Simulation summary

Pb2HfNbO6 (Pmm2) by MACE-MPA-0 (machine-learned potential) → volume 14.5 Å³ per atom
HfNbN2 (P-6m2), +2% uniaxial strain along [11-20] by PBE → volume 11.3 Å³ per atom
Ni7PdGe4Si4 (Pm), +2.25% (001) biaxial strain by PBE → volume 13.6 Å³ per atom
Pd8Pb3Si (P-6m2) by r2SCAN → volume 17.3 Å³ per atom
PtCo3Si4 (R3), under uniaxial strain of -1% in the [0001] direction by PET-OMat-S (machine-learned potential) → volume 11.8 Å³ per atom
B2 AgMg by r2SCAN → volume 18.1 Å³ per atom [measured: volume 18.00 Å³/atom (diffraction)]
β-V2Mn2O7 (C2/m) by r2SCAN → volume 12.4 Å³ per atom [measured: volume 12.85 Å³/atom (diffraction)]
Zn3Sb2 (Pn-3m) by PBEsol → volume 24.4 Å³ per atom
Ni5PtPd2 (P4/mmm) by PBEsol → volume 12.2 Å³ per atom
CdLi2SiO4 (C2/m), -2.4% (001) biaxial strain by PBE → volume 9.7 Å³ per atom [measured: unstrained CdLi2SiO4 (Pnma): volume 11.11 Å³/atom (diffraction)]
BaFe2TiO6 (P4/mmm) by PBEsol (remark: doubtful) → volume 10.5 Å³ per atom
C14 Laves phase NbFe2 by PBEsol (remark: doubtful) → volume 12.3 Å³ per atom
TiAl2 (Cmmm), -3.6% biaxial strain in the (001) plane by EAM (force field) → volume 16.1 Å³ per atom [measured: unstrained TiAl2 (Cmmm): volume 16.09 Å³/atom (diffraction)]
Mn21B6Pb2 (Fm-3m) by PBE → volume 10.7 Å³ per atom
Ba2LaSbO6 (C2/m) by SevenNet-0 (machine-learned potential) → volume 16.6 Å³ per atom
WS3 (P4/nmm), at a pressure of 1.5 GPa by GFN1-xTB (tight binding) (remark: doubtful: it relaxed to a cell whose proportions differ from the given one's by over 8%) → volume 25.8 Å³ per atom
Cu3S2Se (P-6m2), -1.5% (0001) biaxial strain by PBEsol → volume 16.9 Å³ per atom
ordered Si0.5Ge0.5 (Imm2) by PBE → volume 23.4 Å³ per atom
19H-SiC (P3m1), under uniaxial strain of +4.5% in the [0001] direction by PBEsol → volume 10.7 Å³ per atom [measured: unstrained SiC (P3m1): volume 10.34 Å³/atom (diffraction)]
Cd2MgO3 (P-3m1), -1% (0001) biaxial strain by PBE → volume 12.2 Å³ per atom
WZrC2 (R-3m) by PBE → volume 11.6 Å³ per atom
CoFe2Mn (P2/m), -1% (001) biaxial strain by MEAM (force field) → volume 11.5 Å³ per atom
2H-CuGaO2 (P63/mmc) by PBE → volume 11.6 Å³ per atom [measured: CuGaO2 (R-3m): volume 11.32 Å³/atom (diffraction)]
PtCo4Si10 (C2/m) by MACE-MPA-0 (machine-learned potential) → volume 13.6 Å³ per atom
PbSrF4 (P4/nmm) by PET-MAD-S 1.6+D3(BJ) (machine-learned potential) → volume 16.0 Å³ per atom
TaS2 (R-3m) by PBE+D3(BJ) → volume 19.0 Å³ per atom [measured: TaS2 (Fmm2): volume 35.06 Å³/atom (diffraction)]
HfSiC2 (R3m) by LDA → volume 12.7 Å³ per atom
TiAsCl (P3m1), +0.5% (0001) biaxial strain by LDA → volume 19.7 Å³ per atom
Fe2LuO4 (R-3m), spin-restricted by PBEsol → volume 10.9 Å³ per atom [measured: Fe2LuO4 (R-3m): volume 12.34 Å³/atom (diffraction)]
NiHfSi (F-43m), -2.25% (001) biaxial strain by PBE → volume 15.7 Å³ per atom
Zn2CdS3 (R3), -2% (0001) biaxial strain by Stillinger-Weber (force field) → volume 20.9 Å³ per atom
La2ScAlO6 (P4/mmm) by PBE → volume 12.3 Å³ per atom